Computed values

We ran PBEsol+D3(BJ) on KCaBi [P4/nmm] and found that its mean atomic volume is 37.1 Å³ per atom. When TaNb2BiO10 [P-4] is calculated with DFT-PBEsol, the mean atomic volume is 13.9 Å³ per atom. We ran GFN1-xTB (tight binding) on Si3C5 [P-43m] (biaxially strained by -1.5% in the (001) plane) and found that its mean atomic volume is 9.5 Å³ per atom. We ran DFT (r2SCAN) on Ge6SiC5 [Cm] (at 12 gigapascals) and found that its mean atomic volume is 12.3 Å³ per atom. As measured, unstrained Cs2CuF6 (Fm-3m) has a volume of 19.41 Å³/atom (diffraction). When Cs2CuF6 [Fm-3m] (-3% strain applied along the [111] axis) is calculated with MACE-MPA-0 (machine-learned potential), the mean atomic volume is 22.7 Å³ per atom. Measurements on CuInO2 (R-3m) find a volume of 13.60 Å³/atom (diffraction). We ran DFT (LDA) on CuInO2 [P4mm] and found that its mean atomic volume is 11.4 Å³ per atom. When CoPd2Ni [Cmmm] is calculated with DFT-PBE, the mean atomic volume is 13.3 Å³ per atom. We ran MACE-MPA-0 (machine-learned potential) on TiCoSi [P-62m] (-2% strain applied along the [1-100] axis) and found that its mean atomic volume is 12.9 Å³ per atom. We ran GFN1-xTB (tight binding) on AlB5N3P3 [P3m1] and found that its mean atomic volume is 9.8 Å³ per atom. We ran DFT-PBEsol on Ir5B4 [P63/mmc] and found that its mean atomic volume is 11.0 Å³ per atom. When NiCuSe2S2 [P2/m] (+1% uniaxial strain along [001]) is calculated with CHGNet 0.3.0 (machine-learned potential), the mean atomic volume is 17.4 Å³ per atom. In experiments on Li2RhAl (F-43m), the volume is 13.57 Å³/atom (diffraction). When Li2RhAl [F-43m] is calculated with DFT-PBEsol, the mean atomic volume is 13.1 Å³ per atom. When perovskite BaZrS3 [Pnma] (biaxially strained by -3% in the (010) plane) is calculated with CHGNet 0.3.0+D3(BJ) (machine-learned potential), the mean atomic volume is 23.9 Å³ per atom. We ran MACE-MPA-0 (machine-learned potential) on MoS [P6_3/mmc] and found that its mean atomic volume is 14.5 Å³ per atom. When AgBiGe2P4 [I-4] (biaxially strained by -1% in the (001) plane) is calculated with DFT (LDA), the mean atomic volume is 22.3 Å³ per atom. We ran optB88-vdW on HfSeS [P-3m1] and found that its mean atomic volume is 23.6 Å³ per atom. When Ca2PtZn [Amm2] (-1.6% strain applied along the [010] axis) is calculated with DFT-PBE, the mean atomic volume is 24.7 Å³ per atom. Measurements on TaC (Fm-3m) find a volume of 11.04 Å³/atom (diffraction). We ran PET-OMAD-S (machine-learned potential) on TaC [P6_3/mmc] and found that its mean atomic volume is 12.9 Å³ per atom. When MgTe (P63mc) is measured, the volume is 32.42 Å³/atom (diffraction). We ran DFT (r2SCAN) on MgTe [Fm-3m] and found that its mean atomic volume is 26.3 Å³ per atom. We ran DFT-PBE on CoCu2Sn [Pmmn] and found that its mean atomic volume is 13.9 Å³ per atom. We ran DFT-PBE on Ga2Sb3P3As2 [Imm2] and found that its mean atomic volume is 26.1 Å³ per atom. We ran DFT-PBE on NaCaLaI6 [P312] and found that its mean atomic volume is 43.5 Å³ per atom. Measurements on unstrained NiSi (Pnma) find a volume of 12.09 Å³/atom (diffraction). We ran DFT-PBEsol on B31 NiSi (biaxially strained by +1% in the (001) plane) and found that its mean atomic volume is 11.9 Å³ per atom. We ran DFT (LDA) on AgCrSeTe [R3m] and found that its mean atomic volume is 22.0 Å³ per atom.